PBEsol predicts that Ba3B2As4 (P212121) (-1% biaxial strain in the (010) plane) has a lattice constant a of 4.719 Å, a lattice constant b of 13.60 Å, a lattice constant c of 16.72 Å, a density of 4.540 g/cm³, a mean distance to the nearest neighbour of 2.296 Å and a shortest distance from As to its first shell of neighbours of 1.862 Å. r2SCAN gives Ga3AlAs3Sb (Cm) (+1.6% uniaxial strain along [001]) a lattice constant a of 13.54 Å, a lattice constant b of 4.076 Å, a lattice constant c of 7.204 Å, a density of 4.940 g/cm³, a mean distance to the nearest neighbour of 2.481 Å and a shortest distance from As to its first shell of neighbours of 2.450 Å. r2SCAN predicts that MoHfN2O2 (C2/m, monoclinic) has a lattice constant a of 12.95 Å, a lattice constant b of 3.915 Å, a lattice constant c of 6.835 Å, a density of 6.703 g/cm³, a mean distance to the nearest neighbour of 1.910 Å and a β of the conventional cell of 107.0 °. PBE gives PtNi3Si4 (P21) (+1.5% uniaxial strain along [001]) a lattice constant a of 5.298 Å, a lattice constant b of 5.731 Å, a lattice constant c of 6.904 Å, a density of 7.660 g/cm³, a mean distance to the nearest neighbour of 2.323 Å and a shortest distance from Si to its first shell of neighbours of 2.272 Å. PBE gives Zn2MgO3 (Cm, monoclinic) (+1% uniaxial strain along [010]) a lattice constant a of 11.90 Å, a lattice constant b of 3.330 Å, a lattice constant c of 7.720 Å, a density of 4.548 g/cm³, a mean distance to the nearest neighbour of 1.996 Å and a shortest distance from Zn to its first shell of neighbours of 2.000 Å. PBEsol gives V3Ga3N8 (P-6, hexagonal) (-1.5% uniaxial strain along [0001]) a lattice constant a of 8.174 Å, a lattice constant c of 3.089 Å, a density of 4.404 g/cm³, a mean distance to the nearest neighbour of 1.788 Å, a shortest distance from N to its first shell of neighbours of 1.732 Å and a longest distance from N to its first shell of neighbours of 1.987 Å. r2SCAN gives CuSrSb (P63/mmc, hexagonal) (+1% uniaxial strain along [0001]) a lattice constant a of 4.506 Å, a lattice constant c of 8.986 Å, a density of 5.736 g/cm³, a mean distance to the nearest neighbour of 2.880 Å, a shortest distance from Sb to its first shell of neighbours of 2.602 Å and a longest distance from Sb to its first shell of neighbours of 2.602 Å. When unstrained CuSrSb (P63/mmc) is measured, a = 4.527, c = 8.752 Å (powder, X-ray diffraction). PBEsol gives CuAsF4 (Cmmm, orthorhombic) (at 8 GPa) a lattice constant a of 6.499 Å, a lattice constant b of 6.578 Å, a lattice constant c of 3.407 Å, a density of 4.891 g/cm³ and a mean distance to the nearest neighbour of 1.988 Å. PBE gives Hg5Zn3S7Se (P3m1) (-1% biaxial strain in the (11-20) plane) a lattice constant a of 4.079 Å, a lattice constant c of 27.00 Å, a density of 6.348 g/cm³, a mean distance to the nearest neighbour of 2.476 Å, a shortest distance from S to its first shell of neighbours of 2.341 Å and a longest distance from S to its first shell of neighbours of 2.571 Å. PBE gives V2CuAuSe4 (P-6m2, hexagonal) (at 15 GPa) a lattice constant a of 3.116 Å, a lattice constant c of 15.73 Å, a density of 8.515 g/cm³ and a mean distance to the nearest neighbour of 2.343 Å. PBEsol gives Sn2GePb5 (Pmm2, orthorhombic) (+2% biaxial strain in the (001) plane) a lattice constant a of 4.743 Å, a lattice constant b of 9.602 Å, a lattice constant c of 6.535 Å, a density of 7.510 g/cm³, a mean distance to the nearest neighbour of 2.833 Å and a shortest distance from Sn to its first shell of neighbours of 2.748 Å. PBEsol gives Co3NiGeSi3 (R3, rhombohedral) (at 7.5 GPa) a lattice constant a of 6.206 Å, a lattice constant c of 7.676 Å, a density of 7.633 g/cm³, a mean distance to the nearest neighbour of 2.298 Å and a mean distance from the Ni site to its 13 nearest neighbours of 2.520 Å. PBE gives Sr2MnCoO6 (Fm-3m) a lattice constant a of 7.694 Å, a density of 5.617 g/cm³, a mean distance to the nearest neighbour of 2.080 Å, a shortest distance from O to its first shell of neighbours of 1.919 Å and a longest distance from O to its first shell of neighbours of 1.928 Å. PBEsol predicts that GeSi5C5Sn (Cm, monoclinic) has a lattice constant a of 12.29 Å, a lattice constant b of 3.232 Å, a lattice constant c of 7.949 Å, a density of 4.279 g/cm³, a mean distance to the nearest neighbour of 1.956 Å and a β of the conventional cell of 105.7 °. PBEsol gives VW4N5 (I4/m, tetragonal) (at 3 GPa) a lattice constant a of 6.828 Å, a lattice constant c of 4.218 Å, a density of 14.46 g/cm³ and a mean distance to the nearest neighbour of 2.095 Å. PBE predicts that RhPd2 (C2/m) (-2.25% uniaxial strain along [100]) has a lattice constant a of 13.96 Å, a lattice constant b of 2.808 Å, a lattice constant c of 4.758 Å, a density of 11.84 g/cm³, a mean distance to the nearest neighbour of 2.696 Å and a shortest distance from Rh to its first shell of neighbours of 2.662 Å.